Computed values

LDA predicts that tetragonal CaSnTi₂O₆ (P4/mmm) has a harmonic mean of the directional hole effective masses of 0.809 m0. PBEsol predicts that monoclinic GaScO₃ (C2/m) has a ΔEf of -2.72 eV/atom. GFN1-xTB (tight binding) predicts that dhcp Cu (+1% uniaxial strain along [11-20]) has a ΔE vs. the undeformed cell of 0.137 meV/atom and a uniaxial stress (tension positive) of 0.570 GPa. WC predicts that triclinic NaLiLa₂Ti₄O₁₂ (P1) (remark: doubtful: it includes the strain energy of another functional's geometry) has a ΔEf of -3.11 eV/atom. SevenNet-0 (machine-learned potential) predicts that B2 WMo (Pm-3m) has a ΔEf of -0.03 eV/atom. PBE+D3(BJ) predicts that rhombohedral WSTe (R3m) (remark: without LO-TO splitting) has a highest-frequency Γ mode without LO–TO splitting of 396 cm-1. vdW-DF-C09 gives Li2SbVO6 (R-3) a Debye temperature from elastic constants of 691.7 K. PBE+U predicts that orthorhombic TiWO₅ (Pmc2₁) (remark: doubtful) has a harmonic mean of the directional hole effective masses of 3.555 m0. GFN1-xTB (tight binding) gives rhombohedral WSSe (R3m) (+0.75% biaxial strain in the (0001) plane) (remark: without LO-TO splitting) a highest-frequency Γ mode without LO–TO splitting of 415 cm-1. As measured, WSSe (Janus 2H-type monolayer, P3m1) has a highest zone-centre phonon of 420 cm⁻¹ (monolayer, 298 K, Raman). HSE06@PBE gives AgPO2H2 (C2/m) a calculated bandgap of 3.73 eV. rigid-ion Morse (force field) predicts that monoclinic Sn₃SiO₈ (C2) has an incompressibility of 156 GPa. r2SCAN gives TiTa3Mo4 (Cmm2) (-0.5% biaxial strain in the (010) plane) a longest center-to-vertex distance in the Mo coordination polyhedron of 3.242 Å and an out-of-plane strain normal to (010) of 0.554 %. r2SCAN gives orthorhombic HfWTi₂O₈ (Imm2) an atomic volume of 11.2 A^3/atom. PET-MAD-S 1.6 (machine-learned potential) gives orthorhombic La₂LuAl₃O₉ (Cmmm) an atomic volume of 10.5 A^3/atom. PBE predicts that Co2PtAl2 (I4/mmm) has an atomic volume of 12.8 A^3/atom. PET-OMAD-S (machine-learned potential) predicts that orthorhombic KRbFBr (Pmmm) (at 1 GPa) has an atomic volume of 25.3 A^3/atom.